Calculations on a 2D sheet of Sb2OS2 in P4/nmm (2-layer) with revPBE+D3(BJ) yield an electron affinity of 4.3 eV. With DFT (PBE), we obtain for the (101) face of Ni2B in I4/mcm (slab thickness = 4.8 Å) (remark: doubtful: it includes the strain energy of another functional's geometry) a surface energy of 2.4 J/m2. With LAK, we obtain for neutral N in an interstitial position in ZrTiInC in P-6m2 (periodic cell with 32 atoms) a density of states within about 0.4 eV of the Fermi level of 0.325 states/eV per atom. With DFT (PBE), we obtain for the (100) face of CdSiO3 in C2/m (slab thickness = 6.7 Å) a computed smallest direct gap of 2.291 eV. In experiments on bulk CdSiO3 (P21/c), the band gap is 5.1 eV (powder, 10 K, synchrotron UV-VUV luminescence excitation edge). Calculations on the (11-20) surface of NbSiC2 in R3m (4.8 Å film) with DFT (PBEsol) yield a work function of 4.3 eV. With DFT-LDA, we obtain for the (11-20) face of GaAlSb2 in R3m (slab thickness = 8.6 Å) a surface energy of 0.7 J/m2. Calculations on CuPt-ordered GaAlAs2 in R3m with HSE06 hybrid DFT yield a computed band gap of 1.7 eV. With PBE0@PBE, we obtain for a 2D sheet of BiSbSeTe2 in R3m (3-layer) (remark: doubtful) an electron affinity of 4.2 eV.